crystal; symmetry; system; expt.; functional; result
cubic Be₄SeO₇; #216; -; -; GW (G0W0@HSE06); calculated minimum direct band gap 3.338 eV
monoclinic PbS; #11; at 1.5 GPa; PbS (rocksalt, Fm-3m) at ambient pressure: smallest direct gap = 0.41 eV (300 K); r2SCAN+SOC; calculated minimum direct band gap 0.915 eV
monoclinic ordered CdBr₁.₅Cl₁.₅; #5; at 1 GPa; -; HSE06; calculated minimum direct band gap 3.805 eV
monoclinic ordered Mg₀.₂Zn₀.₈O; #12; -; Mg0.2Zn0.8O (alloy, Fm-3m): smallest direct gap = 4.73 eV (film, abstract says band gap); HSE06; calculated minimum direct band gap 3.581 eV
monoclinic Li₂Sc₂Se₃Te; #5; -; -; PBEsol; calculated minimum direct band gap 2.283 eV
BiRhI6; C2; -2.25% uniaxial strain along [100]; -; HSE06+D3(BJ); "calculated minimum direct band gap 1.986 eV; E_strained − E_unstrained 1.619 meV atom⁻¹; uniaxial stress σ (positive in tension) -0.653 GPa"
Be4S3O; P-43m; -; -; r2SCAN+rVV10; calculated minimum direct band gap 2.917 eV
ZnTlAlSeTe3; P1; -; -; r²SCAN; calculated minimum direct band gap 0.808 eV